Computed values

Compound; Symmetry; Theory; Volume [Å³ per atom]; experimental value
Cs2TeBr6; P-3m1; r²SCAN+rVV10; 35.7; Cs2TeBr6 (Fm-3m): volume = 35.71 Å³/atom (diffraction)